CeReB4 (Pbam): theory against experiment

### Volume
| source | value | notes |
|---|---|---|
| DFT (r2SCAN) | 10.68 Å³/atom | calculated |
| experiment | 10.56 Å³/atom | diffraction |